Simulation summary

compound, symmetry, system, functional, remark, result, experimental value
Al1 Co1 Ir1 Mg1(110), "F-43m, #216", t_film = 8.4 Å, PET-OMat-S (machine-learned potential), -, surface energy 1.72 J/m², -
K2NiPbN6O12, Fm-3, "neutral K vacancy, 44-atom cell, from the pure elements", vdW-DF-cx, doubtful: it includes the strain energy of another functional's geometry, formation energy 3.97 eV, -
half-Heusler MnPtSn, -, -, DFT-r2SCAN, -, elastic constant C44 34.98 GPa; largest spin moment on one atom 4.133 μB; Poisson's ratio (Hill average) 0.377; longitudinal speed of sound in a polycrystal 3.948 km/s; transverse speed of sound in a polycrystal 1.756 km/s; elastic Debye temperature 217.7 K, "ordered moment 3.52 μB (cubic half-Heusler, for Mn, 2 K, powder neutron diffraction)"
rhombohedral perovskite lanthanum aluminate, -, "B_{Al}, site fraction 1/8", CAM-B3LYP, -, calculated widest gap near the Fermi level 8.318 eV; calculated gap between filled and empty levels 8.318 eV, "undoped LaAlO3 (perovskite, R-3c): band gap 5.6 eV"
scandium(III) selenide (Sc2Se3), "P21/m, #11", "(010) face, t_film = 7.6 Å", mBEEF, doubtful: it includes the strain energy of another functional's geometry, surface energy 0.61 J/m², -
L12 Fe3Ge, -, "Ta_{Fe}, site fraction 1/24", DFT-HSE06, -, density of states within about 0.4 eV of the Fermi level 0.312 states/eV per atom; spin polarisation near the Fermi level -36.26 %; net spin moment of the cell 63.87 μB; largest spin moment on one atom 3.058 μB, -
Ni6 Se2 Sn1, "Cm, #8", "Ga_{Sn}, site fraction 1/4", DFT-PBEsol, -, substitution energy -0.48 eV, -
B2 La2 N2 Ni1 Rh1, "P-4m2, #115", "V_{N}^{×}, supercell size: 32 atoms, reference: pure elements", DFT-HSE06, doubtful: it includes the strain energy of another functional's geometry, formation energy 3.07 eV, -
Al1 Ba1 Cu2(10-10), "R-3m, #166", t_film = 6.2 Å, DFT (LDA), -, work function 2.84 eV, -
O6 Ta2 V1, "P-31m, #162", -, WC, -, largest spin moment on one atom 2.377 μB, -
As2 Rb3(110), "C2/c, #15", t_film = 18.9 Å, N12, doubtful: it includes the strain energy of another functional's geometry, surface energy 0.16 J/m², -
α-GaBr2, Pnna, "(001) surface, 10.0 Å film", DFT-r2SCAN, -, ionization energy 6.93 eV, -